First-principles data

1. O in #92, at 6 GPa: LDA (remark: doubtful: it relaxed to a cell whose proportions differ from the given one's by over 8%) average volume per atom 10.2 Å3/atom
2. F4Ge in #15: MGGAC electron band mass 0.71 m₀
3. Ag6Al6MoTi2W in #69, -1.2% uniaxial strain along [010]: PBEsol distance from aluminum to the furthest atom in its first coordination sphere 2.905 Å, ⟨ε⊥⟩ 0.417 %
4. AsGa4PSb2 in #121: HSE06 theoretical energy gap 1.03 eV
5. Sr4Zr3O10 in I4/mmm, +1% uniaxial strain along [110]: r2SCAN average volume per atom 14.9 Å3/atom
6. Ag2Sn3 in #194: PET-OMAD-S (machine-learned potential) Hill shear modulus 13.42 GPa, Hill Young's modulus EH 37.57 GPa, elastic modulus C11 76.93 GPa, elastic modulus C12 59.14 GPa, elastic modulus C13 47.61 GPa, elastic modulus C33 98.57 GPa
7. CoCu5Pd3 in Imm2: LDA net spin moment 0.23 μB/atom
8. Au in Fm-3m, +1.5% biaxial strain in the (111) plane, other dimensions held: HSEsol electronic DOS in a window of about ±0.2 eV centered on the Fermi energy 0.238 states/eV per atom, average Fermi velocity 16.33 10⁵ m/s
9. Ru5Si4Zr in #123, +3.38% shear strain between [001] and [100]: r2SCAN average nearest-neighbour interatomic distance 2.504 Å, smallest first-neighbour distance of zirconium 2.843 Å, distance from zirconium to the furthest atom in its first coordination sphere 3.250 Å
10. Al2Ru3Si in #65: optB86b-vdW (remark: doubtful: it includes the strain energy of another functional's geometry) enthalpy of formation -0.67 eV/atom
11. pyrochlore Lu2O7V2, at 6 GPa: vdW-DF2 electronic DOS in a window of about ±0.4 eV centered on the Fermi energy 0.396 states/eV per atom, spin polarisation near the Fermi level 92.96 %, largest atomic spin magnetic moment 0.960 μ_B [experimental value: Lu2O7V2 (Fd-3m) at ambient pressure: ordered moment = 0.97 μB (powder, for V, 5 K, SQUID saturation moment per V)]
12. Al4In2P3Sb3 in #156, -2% biaxial strain in the (0001) plane: r2SCAN a 4.125 Å, lattice parameter c 20.95 Å, D_calc 4.280 g cm⁻³, average nearest-neighbour interatomic distance 2.484 Å, smallest first-neighbour distance of aluminum 2.353 Å, distance from aluminum to the furthest atom in its first coordination sphere 2.659 Å
13. NPdSSc in #123: PBEsol+DMFT largest local d moment surviving at long times in the paramagnet 0.059 μ_B, highest instantaneous on-site magnetic moment of the d electrons 0.910 μ_B, quasiparticle mass renormalisation 1.080
14. Mo2NbSe4Te2 in #156: PBEsol+DMFT largest local d moment surviving at long times in the paramagnet 0.269 μ_B, highest instantaneous on-site magnetic moment of the d electrons 1.777 μ_B, quasiparticle mass renormalisation 1.163
15. As4Ga2In3N in #8: SCAN+rVV10 average volume per atom 22.8 Å3/atom
16. Pb2MgNSb in P4/mmm: PBEsol electronic DOS in a window of about ±0.2 eV centered on the Fermi energy 0.341 states/eV per atom
17. Sn2PtSe6 in C2/m, +1% biaxial strain in the (001) plane: r2SCAN+rVV10 average volume per atom 25.0 Å3/atom
18. F6RaSn in #148: HSE06+BSE Eb (lowest direct exciton) 2.325 eV, energy of the lowest optically active exciton 5.815 eV, BSE refractive index at 589 nm 1.551
19. FeIr2 in #11: PET-OMat-S (machine-learned potential) Hill shear modulus 195.0 GPa, Hill Young's modulus EH 481.0 GPa, VRH Poisson's ratio 0.234, longitudinal sound speed in the polycrystalline material 5.501 km s⁻¹, isotropic aggregate VS 3.244 km s⁻¹, elastic Debye temperature θD 453.4 K
20. FO4RbS in #2: PBEsol+D3 theoretical Eg (direct) 2.560 eV
21. TaZn in #129: PET-OMat-S (machine-learned potential) elastic modulus C11 163.8 GPa, elastic modulus C12 140.8 GPa, elastic modulus C13 81.89 GPa, elastic modulus C33 181.8 GPa, elastic modulus C44 -0.61 GPa
22. CaCoF6 in #166: HISS (remark: doubtful: the run may have ended in a false, metastable or unconverged electronic or spin state) theoretical energy gap 0.00 eV
23. AlSe4W in #65: PET-MAD-S 1.6 (machine-learned potential) lowest ω_opt(Γ) (< 0 if imaginary) -38.38 cm-1
24. Hf2Si in Pnma: HSE12 theoretical energy gap 0.00 eV
25. SrAuAs in P-6m2, +2.4% biaxial strain in the (0001) plane: LDA electronic DOS in a window of about ±0.2 eV centered on the Fermi energy 0.211 states/eV per atom, average Fermi velocity 3.775 10⁵ m/s, energy relative to the unstrained structure 16.78 meV atom⁻¹, direction-averaged in-plane stress σip (positive for tension) 4.586 GPa
26. Cs2NaLaF6 in I4/m: DD-PBE0 theoretical Eg (direct) 11.76 eV
27. Sc2PtPdGa2 in P-6m2, on the lattice of Ti2PtPdGa2: HSE06 electronic DOS in a window of about ±0.2 eV centered on the Fermi energy 0.266 states/eV per atom
28. CuF5Fr2 in #123: mBEEF (remark: doubtful: the average over energy may be far from the value at the Fermi level itself, and can even change the other way) electronic DOS in a window of about ±0.2 eV centered on the Fermi energy 0.363 states/eV per atom
29. CaCl6NaSb in #149: MACE-MPA-0+D3(BJ) (machine-learned potential) average volume per atom 27.6 Å3/atom
30. NbS4Se2Sn2 in #12: rVV10 electronic DOS in a window of about ±0.2 eV centered on the Fermi energy 0.322 states/eV per atom
31. Cl5N2P in #1: HSE06+D3 theoretical Eg (direct) 4.463 eV
32. Nb2Fe7 in Fmmm: PBEsol (remark: doubtful) electronic DOS in a window of about ±0.2 eV centered on the Fermi energy 1.015 states/eV per atom